C1 Nb1 Ta1 (#8); DFT (PBEsol); formation enthalpy: -0.59 eV/atom
ThNF (R-3m); r2SCAN meta-GGA; calculated electronic band gap: 2.58 eV [measured: band gap = 3.0 eV (approximate experimental value)]